Simulation summary

With MACE-MPA-0 (machine-learned potential), we obtain for 1T''-NbTe<sub>2</sub> ((010) in-plane biaxial strain of +1.5%) a volume of 28.3 Å³/atom. In experiments on unstrained NbTe2 (C2/m), the volume is 26.20 Å³/atom (diffraction).
Calculations on C<sub>2</sub>H<sub>5</sub>O<sub>3</sub>Re (P2<sub>1</sub>/c, #14) with PET-OMat-S+D3(BJ) (machine-learned potential) yield a volume of 11.0 Å³/atom. Experiment gives it a volume of 11.16 Å³/atom (150 K, diffraction).
With PET-OMAD-S (machine-learned potential), we obtain for Zn<sub>4</sub>CdMgSe<sub>6</sub> (P3m1, #156) a volume of 23.9 Å³/atom.
Calculations on FeIr4Si2 (R-3m) with DFT-LDA yield a volume of 13.4 Å³/atom.
Calculations on EuGe2-type BaSi<sub>2</sub> ((11-20) in-plane biaxial strain of +1.5%) with MS1 yield a volume of 26.3 Å³/atom. Measurements on unstrained BaSi2 (P-3m1) find a volume of 25.20 Å³/atom (diffraction).
Calculations on C51H33Cl3O4S4 (P1) (at 2 GPa) with r2SCAN+D3(BJ) (remark: doubtful: the cell isn't fully relaxed) yield a volume of 9.6 Å³/atom. Experiment gives C51H33Cl3O4S4 (P1) at ambient pressure a volume of 11.00 Å³/atom (150 K, diffraction).
With GGA-PBEsol, we obtain for InScY<sub>2</sub>Na<sub>4</sub>S<sub>8</sub> (C2/m, #12) ((100) in-plane biaxial strain of +2%) a volume of 21.8 Å³/atom.
With r2SCAN+rVV10, we obtain for GaSnInF<sub>6</sub> (P3, #143) a volume of 15.3 Å³/atom.
Calculations on Ga<sub>2</sub>Sr (P6/mmm, #191) with LAK yield a volume of 26.6 Å³/atom.
With optB88-vdW, we obtain for GaNi<sub>5</sub>P (P4/mmm, #123) a volume of 11.6 Å³/atom.
With GGA-PBEsol, we obtain for Cu<sub>2</sub>TlCsBr<sub>4</sub> (I222, #23) a volume of 33.3 Å³/atom.
Calculations on In<sub>2</sub>Nb<sub>3</sub>Hf (P1, #1) ((001) in-plane biaxial strain of -1%) with r2SCAN meta-GGA yield a volume of 19.5 Å³/atom.